Calculated properties

HSE run on La2Pd4AgSi3 (P-4m2) finished: N(E) within ~0.4 eV of EF = 0.426 states/eV per atom
r²SCAN+rVV10 run on tetragonal CaVF4 (#109), substitutional oxygen on the fluorine site (next to 1 Ca and 2 V), 1 in 16 finished: net μ_spin per cell = 11 μB, largest local magnetic moment (spin contribution) = 2.399 μB
GGA-PBEsol run on orthorhombic ordered In0.2Ga0.8As0.8Sb0.2 (#44), (010)-oriented surface, 8.3 Å film finished: ionization potential (IP) = 4.64 eV
GGA-PBEsol run on cubic ordered Hf0.5Zr0.5V2 (#216), neutral vanadium vacancy, 24-atom cell finished: N(E) within ~0.4 eV of EF = 1.642 states/eV per atom
HSE run on orthorhombic SbPS4 (antimony thiophosphate) (#20), substitutional silicon on the antimony site, 1 in 8 finished: computed max. energy gap near EF = 2.040 eV, computed E_LUMO − E_HOMO = 0.000 eV
r²SCAN+D3(BJ) run on cubic ZrRhCuIn (#216), (110)-oriented surface, 6.8 Å film finished: E_surf = 1.88 J/m^2
DD-RSH-CAM run on trigonal ZrSn4S4Se6 (#156), substitutional antimony on the selenium site (site 4 of 6), 1 in 18 (remark: doubtful) finished: computed E_LUMO − E_HOMO = 0.000 eV, net μ_spin per cell = 0.000 μB, largest local magnetic moment (spin contribution) = 0.000 μB
WC run on Pt (platinum) finished: N(E) within ~0.4 eV of EF = 1.560 states/eV per atom
GGA-PBEsol run on tetragonal ScZrTi2P2 (#107), substitutional arsenic on the phosphorus site (next to 4 Sc, 4 Ti and 1 Zr), 1 in 10 finished: N(E) within ~0.4 eV of EF = 0.718 states/eV per atom
HISS run on monoclinic KH3Cu2S2O10 (#12), neutral sulfur self-interstitial, 36-atom cell finished: computed E_LUMO − E_HOMO = 2.876 eV, net μ_spin per cell = 4 μB, largest local magnetic moment (spin contribution) = 0.824 μB
HSE run on monoclinic HfSn3O8 (#3), substitutional fluorine on the oxygen site (site 4 of 4), 1 in 16 finished: computed max. energy gap near EF = 3.380 eV, computed E_LUMO − E_HOMO = 0.000 eV
r²SCAN run on monoclinic ordered PbS0.75Se0.25 (#11), (100)-oriented surface, 7.9 Å film finished: ionization potential (IP) = 4.75 eV
GGA-PBEsol run on tetragonal Mg5Rh4In (#123) finished: N(E) within ~0.4 eV of EF = 0.559 states/eV per atom
MS-PBEl run on gamma-gallium(II) selenide (#160), substitutional ruthenium on the gallium site (site 2 of 2), 1 in 14 finished: net μ_spin per cell = 1 μB, largest local magnetic moment (spin contribution) = 0.613 μB
r²SCAN+rVV10 run on triclinic ordered CoSeBr0.75Cl0.25 (#1) finished: mean atomic volume = 20.3 A^3/atom
HSE run on orthorhombic copper germanate, substitutional selenium on the germanium site, 12.5% Se (remark: not the ground state) finished: computed max. energy gap near EF = 3.017 eV, computed E_LUMO − E_HOMO = 3.017 eV, net μ_spin per cell = 8 μB, largest local magnetic moment (spin contribution) = 0.777 μB [lab value: undoped CuGeO3 (orthorhombic chain germanate, Pmma): band gap = 3.5 eV (optical absorption)]